First-principles data

LiCu2 (space group P6/mmm) by DFT-PBEsol -> lowest Γ-point phonon frequency excluding acoustic modes (imaginary reported as negative) -86.99 1/cm
AlGaAs2 (space group Cm), Cm order with 50% unlike pairs by GFN1-xTB (tight binding) -> cell volume per atom 22.8 Å³/atom
In2Ag2Au3Sb3 (space group #12) by PET-OMat-S (machine-learned potential) -> ΔHf 0.01 eV/atom
YGa4InN6 (space group #156) by GLLB-SC -> hole effective mass (harmonic mean over directions) 0.690 m₀
lead monoxide, nanosheet by DFT (r2SCAN) -> CBM depth below vacuum 1.71 eV
Cs2GeCl6 (space group Fm-3m), -0.75% biaxial strain in the (001) plane by PBE0@PBE -> theoretical lowest direct bandgap 4.227 eV
γ-Si3N4 (space group Fd-3m) by MACE-MPA-0 (machine-learned potential) (remark: without LO-TO splitting) -> top zone-centre optical mode 939 1/cm; vs expt.: Si3N4 (P63/m): highest zone-centre phonon 1047 cm⁻¹ (Raman)
niobia (space group #59) by hybrid DFT (HSE06) -> theoretical bandgap energy 3.59 eV; vs expt.: Nb2O5 (amorphous): band gap 3.4 eV
ScAlSi2O7 (space group #5) by DFT-PBE -> hole effective mass (harmonic mean over directions) 2.538 m₀
Hf8C3N3 (space group #12), C2/m ordering, 33% unlike pairs by DFT (r2SCAN) -> lattice parameter along the a axis 10.26 angstrom, unit cell dimension b 4.559 angstrom, c lattice constant 9.103 angstrom, calculated density 13.10 g/cm^3, average nearest-neighbor distance ⟨dNN⟩ 2.234 angstrom, lattice parameter β (conventional cell) 116.3 deg
IrCo3 (space group P-6m2) by PET-OMat-S (machine-learned potential) -> cell volume per atom 12.1 Å³/atom
WSMoO9 (space group #10) by PET-OMat-S (machine-learned potential) -> compression modulus 154 GPa